DFT results

Compound, Symmetry, Case, observed, Theory, Remark, Result
AgSn2, P6/mmm, -, -, GGA-PBE, -, cell length a 5.300 Å; c-axis lattice parameter 3.067 Å; crystallographic density D_x 7.683 g cm⁻³; ⟨d_NN⟩ 3.063 Å; shortest Sn–X distance (X in the first shell) 3.060 Å; maximum first-shell Sn–neighbour separation r_max 3.423 Å
PbGe2SiO8, C2, -, -, GGA-PBE, -, cell length a 7.085 Å; b 7.100 Å; c-axis lattice parameter 7.768 Å; crystallographic density D_x 4.322 g cm⁻³; ⟨d_NN⟩ 1.751 Å; β angle of the conventional unit cell 90.22 °
ordered Cd0.5Zn0.5Te, R3m, at 1 GPa, -, GGA-PBE, -, cell length a 4.480 Å; c-axis lattice parameter 22.11 Å; crystallographic density D_x 5.614 g cm⁻³; ⟨d_NN⟩ 2.705 Å; shortest Zn–X distance (X in the first shell) 2.655 Å; maximum first-shell Zn–neighbour separation r_max 2.709 Å
WTiSi2, Pmm2, +2% biaxial strain in the (001) plane, -, r²SCAN, -, cell length a 3.128 Å; b 4.092 Å; c-axis lattice parameter 4.635 Å; crystallographic density D_x 8.058 g cm⁻³; ⟨d_NN⟩ 2.630 Å; shortest Ti–X distance (X in the first shell) 2.650 Å
TaAl, Cmmm, -, -, r²SCAN, doubtful, cell length a 3.805 Å; b 4.157 Å
Ga2NP, P3m1, -2% biaxial strain in the (0001) plane, -, GGA-PBE, -, cell length a 3.484 Å; c-axis lattice parameter 5.955 Å; crystallographic density D_x 4.894 g cm⁻³; ⟨d_NN⟩ 2.075 Å; shortest N–X distance (X in the first shell) 1.976 Å; maximum first-shell N–neighbour separation r_max 2.090 Å
CuPd5P2As2, Fmm2, -2.4% biaxial strain in the (010) plane, -, GGA-PBEsol, -, cell length a 7.499 Å; b 8.473 Å; c-axis lattice parameter 10.73 Å; crystallographic density D_x 7.867 g cm⁻³; ⟨d_NN⟩ 2.347 Å; shortest Cu–X distance (X in the first shell) 2.325 Å
Cs2Pb2ClBr5, Fmm2, -2.4% biaxial strain in the (010) plane, -, GGA-PBEsol, -, cell length a 10.90 Å; b 12.04 Å; c-axis lattice parameter 11.21 Å; crystallographic density D_x 5.034 g cm⁻³; ⟨d_NN⟩ 3.011 Å; shortest Br–X distance (X in the first shell) 2.921 Å
Fe2Ge, P6_3/mmc, -, "a = 4.058, c = 5.038 Å (B8_2)", GGA-PBEsol, -, cell length a 4.071 Å; c-axis lattice parameter 4.932 Å; crystallographic density D_x 8.649 g cm⁻³; ⟨d_NN⟩ 2.389 Å
HfNi2Si2, I4/mmm, +1.6% biaxial strain in the (001) plane, -, GGA-PBE, -, cell length a 3.812 Å; c-axis lattice parameter 9.530 Å; crystallographic density D_x 8.441 g cm⁻³; ⟨d_NN⟩ 2.401 Å; shortest Si–X distance (X in the first shell) 2.269 Å; maximum first-shell Si–neighbour separation r_max 2.305 Å
ordered In0.5Ga0.5S, R3m, -, -, PBE+D3(BJ), -, cell length a 3.723 Å; c-axis lattice parameter 23.63 Å; crystallographic density D_x 4.367 g cm⁻³; ⟨d_NN⟩ 2.441 Å; shortest Ga–X distance (X in the first shell) 2.382 Å; maximum first-shell Ga–neighbour separation r_max 2.625 Å
ordered AlP0.2As0.4Sb0.4, Cm, -1.2% uniaxial strain along [001], -, GGA-PBE, -, cell length a 13.74 Å; b 4.170 Å; c-axis lattice parameter 10.07 Å; crystallographic density D_x 3.687 g cm⁻³; ⟨d_NN⟩ 2.484 Å; shortest Sb–X distance (X in the first shell) 2.641 Å
BeMg3Hg3S7, R3m, +1% biaxial strain in the (0001) plane, -, DFT-LDA, -, cell length a 3.985 Å; c-axis lattice parameter 67.92 Å; crystallographic density D_x 4.843 g cm⁻³; ⟨d_NN⟩ 2.381 Å; shortest S–X distance (X in the first shell) 2.055 Å; maximum first-shell S–neighbour separation r_max 2.510 Å
ordered Ba0.5Sr0.5TiO3, Amm2, at 6 GPa, -, GGA-PBEsol, -, cell length a 7.785 Å; b 5.508 Å; c-axis lattice parameter 5.508 Å; crystallographic density D_x 5.860 g cm⁻³; ⟨d_NN⟩ 2.093 Å; shortest Sr–X distance (X in the first shell) 2.708 Å
Mo4HgPb, C2/m, at 12 GPa, -, GGA-PBEsol, -, cell length a 9.730 Å; b 3.273 Å; c-axis lattice parameter 6.512 Å; crystallographic density D_x 13.45 g cm⁻³; ⟨d_NN⟩ 2.695 Å; shortest Hg–X distance (X in the first shell) 2.839 Å
Nb3MoS8, Cm, -1.2% biaxial strain in the (100) plane, -, PBE+D3(BJ), -, cell length a 11.93 Å; b 3.225 Å; c-axis lattice parameter 11.18 Å; crystallographic density D_x 4.933 g cm⁻³; ⟨d_NN⟩ 2.428 Å; shortest Nb–X distance (X in the first shell) 2.407 Å
CsLiH4SO5, Cm, +3% biaxial strain in the (001) plane, "CsLiH4SO5 (Cm): a = 11.927, b = 5.67, c = 4.828 Å (diffraction structure determination, on the paper's own axes)", GGA-PBE, -, cell length a 12.51 Å; b 5.921 Å; c-axis lattice parameter 4.711 Å; crystallographic density D_x 2.580 g cm⁻³; ⟨d_NN⟩ 1.448 Å; shortest Li–X distance (X in the first shell) 1.967 Å
CsBiRe2O8, P-3m1, -, -, r²SCAN, -, cell length a 5.915 Å; c-axis lattice parameter 8.680 Å; crystallographic density D_x 5.318 g cm⁻³; ⟨d_NN⟩ 1.941 Å; shortest O–X distance (X in the first shell) 1.743 Å; maximum first-shell O–neighbour separation r_max 1.786 Å
Mg3P2, Pn-3m, -, "a = 5.92 Å (diffraction); Mg3P2 (cubic, anti-Mn2O3 type, Ia-3): density = 2.06 g/cm³", GGA-PBEsol, -, cell length a 5.982 Å; crystallographic density D_x 2.092 g cm⁻³; ⟨d_NN⟩ 2.590 Å
ZnSnO2, P4mm, at 6 GPa, -, rev-vdW-DF2, -, cell length a 3.835 Å; c-axis lattice parameter 3.933 Å; crystallographic density D_x 6.203 g cm⁻³; ⟨d_NN⟩ 2.058 Å; shortest Sn–X distance (X in the first shell) 2.217 Å; maximum first-shell Sn–neighbour separation r_max 2.217 Å
CuPt-ordered In0.5Ga0.5Sb, R3m, +2.4% uniaxial strain along [0001], -, GGA-PBE, -, cell length a 4.525 Å; c-axis lattice parameter 22.84 Å; crystallographic density D_x 5.264 g cm⁻³; ⟨d_NN⟩ 2.762 Å; shortest In–X distance (X in the first shell) 2.833 Å; maximum first-shell In–neighbour separation r_max 2.908 Å
NbCo2Pt, P4/mmm, +1% uniaxial strain along [110], -, GGA-PBEsol, -, cell length a 3.804 Å; c-axis lattice parameter 3.567 Å; crystallographic density D_x 13.06 g cm⁻³; ⟨d_NN⟩ 2.607 Å; shortest Pt–X distance (X in the first shell) 2.607 Å; maximum first-shell Pt–neighbour separation r_max 2.705 Å
CuSnO2, P4mm, +3% uniaxial strain along [001], -, PBE+D3(BJ), -, cell length a 3.846 Å; crystallographic density D_x 5.752 g cm⁻³; ⟨d_NN⟩ 2.031 Å; shortest Cu–X distance (X in the first shell) 1.957 Å; maximum first-shell Cu–neighbour separation r_max 1.957 Å; average Poisson strain -0.331 %
Ca2MnCr3O9, P21/m, -, -, PBE+U, -, cell length a 8.986 Å; b 2.995 Å; c-axis lattice parameter 12.45 Å; β angle of the conventional unit cell 106.0 °